DFT results

compound & space group & theory & result & experimental value \\
\hline
NaMgI3 & C2/c & diffusion Monte Carlo on cohesion (with LDA's fixed nodes, against r2SCAN) & DMC correction to the cohesive energy 0.09 eV atom⁻¹ & - \\
IrSeBr & P6$_{3}$mc, hexagonal & DFT (r2SCAN) & mean atomic volume 24.2 Å³/atom & - \\
TlVCl$_{3}$ & P6$_{3}$/mmc, hexagonal & hybrid DFT (HSE06) & calculated E$_{gap}$ 3.43 eV & - \\
LiAlS2 & R-3m & hybrid DFT (HSE06) & net magnetic moment μ 0.00 μB/atom & - \\
Sr$_{4}$Co$_{3}$RhO$_{12}$ & P1, triclinic & hybrid DFT (HSE06) & bandgap calculated with the HSE06 hybrid functional 1.15 eV & - \\
Sr$_{3}$CaO$_{4}$ & R-3m, rhombohedral & hybrid DFT (HSE06) & calculated E$_{gap}$ 4.83 eV & - \\
LuFeBe$_{4}$ & P-6m2, hexagonal & DFT (r2SCAN) & largest local moment 2.44 μB; magnetic polarization J 0.00 T; magnitude of the spin polarization at the Fermi level 0.0 %; ferromagnetic stabilization energy relative to the lowest competing magnetic order -123 meV per magnetic atom & - \\
LiRuIn$_{2}$ & Fm-3m, cubic & DFT (r2SCAN) & mean atomic volume 16.9 Å³/atom & volume = 16.69 Å³/atom (diffraction) \\
Ba$_{2}$Yb(BO$_{3}$)$_{2}$ & C2/m, monoclinic & DFT (r2SCAN) & mean atomic volume 14.0 Å³/atom & - \\
Ag$_{2}$RuOsO$_{6}$ & Imma, orthorhombic & DFT (r2SCAN) & mean atomic volume 13.0 Å³/atom & - \\
CoCrO3 & R32 & DFT-PBE & formation energy from the elements -1.48 eV atom⁻¹ & - \\
Hf$_{2}$Nb$_{2}$O$_{9}$ & Ima2, orthorhombic & HSE06 with spin-orbit coupling & calculated E$_{gap}$ 3.41 eV & - \\